Crystal, Symmetry, System, experimental value, Method, Result
CoPSe, Pbca, -, -, r2SCAN, calculated band gap 0.86 eV
rhombohedral indium borate, R3, -, "InBO3 (R-3c): volume = 10.36 Å³/atom (296 K, diffraction)", r2SCAN, average volume per atom 10.6 Å3/atom
trigonal Ba5O15W4, P-3m1, -, -, r2SCAN, calculated density 8.34 g/cm3; energy relative to competing phases 52 meV per atom; energy of cohesion 6.31 eV atom⁻¹; density of states at the Fermi energy 0.12 per eV per atom
tetragonal BeF5K3, I4/mcm, -, -, PBEsol, E_form -3.00 eV atom⁻¹
IrPd12Cu7Au12, Pm-3m, -, -, r2SCAN, magnetic moment per atom 0.00 μ_B/atom
orthorhombic Ga3Pt5, Pmma, (411) face, -, r2SCAN, E_surf 1.33 J m⁻²
tetragonal CdGa3Ni4Pb, P4/nmm, -, -, PBEsol, modulus of elasticity in shear 33 GPa; E 90 GPa
rhombohedral LuO3Rh, R3c, -, -, r2SCAN, calculated density 9.16 g/cm3; energy of cohesion 6.00 eV atom⁻¹
orthorhombic Ba3O4Sn, Pmn21, interstitial H, -, "r²SCAN, against HSE06's band edges", "donor transition level below the conduction band minimum 1.14 eV; deepest defect energy level (above the VBM or below the CBM, whichever is closer) 1.14 eV; acceptor ionization energy 1.76 eV; formation energy of H_i⁺ at the VBM -1.25 eV"
VFeSn, F-43m, (331) surface, -, r2SCAN, E_surf 1.46 J m⁻²
hexagonal FePd2, P63/mmc, -, -, r2SCAN, bulk modulus 178 GPa
rhombohedral Cl3F3Nb4S8Si2, R3m, -, -, vdW-DF3-opt2, energy of exfoliation 8.8 meV/Å²
hexagonal MgN6Ta5, P63/mmc, -, -, r2SCAN, calculated density 13.24 g/cm3; energy relative to competing phases 60 meV per atom; energy of cohesion 7.17 eV atom⁻¹; density of states at the Fermi energy 0.29 per eV per atom
Al2SbAs, I-42d, -, -, HSE06, calculated band gap 1.82 eV
triclinic Al15In17O48, P-1, -, -, r2SCAN, E_form -2.47 eV atom⁻¹
Hf2N2Te, Immm, -, -, "the study of doping limits (r²SCAN, against HSE06's band edges)", p-type Fermi level limit above E_v -0.62 eV